Ag5CuSn2 [#6]
functional: DFT (PBE)
density of states within about 0.2 eV of the Fermi level: 0.261 states/eV per atom

Nb2Mo5 [#69], uniaxial strain ∥ [100]: -1%
functional: DFT (PBEsol)
volume: 16 Å³ per atom

B2 TiRu
functional: DFT (PBE)
remark: without LO-TO splitting
top optical phonon: 220 cm⁻¹

BiSbI6 [#146]
functional: PET-MAD-S 1.6+D3(BJ) (machine-learned potential)
lowest optical phonon at the zone centre (negative if imaginary): 38.31 cm⁻¹

ordered In0.125Ga0.625Sc0.25N [#111], uniaxial strain ∥ [001]: -1%
functional: DFT (PBEsol)
lattice constant a: 4.645 Å
lattice constant c: 9.270 Å
density: 5.524 g/cm³
mean distance to the nearest neighbour: 1.987 Å
shortest distance from Ga to its first shell of neighbours: 1.956 Å
longest distance from Ga to its first shell of neighbours: 1.968 Å

α-Ga2O3 [#167], uniaxial strain ∥ [11-20]: +1.2%
functional: DFT (PBEsol)
volume: 10 Å³ per atom
experimental value: unstrained Ga2O3 (C2/m): volume = 10.44 Å³/atom (273 K, diffraction)

AgCuCoSn [#216], under 10 GPa
functional: DFT (PBEsol)
volume: 14 Å³ per atom

NiH [Fm-3m]
functional: r2SCAN meta-GGA
mean Fermi velocity: 4.454 10⁵ m/s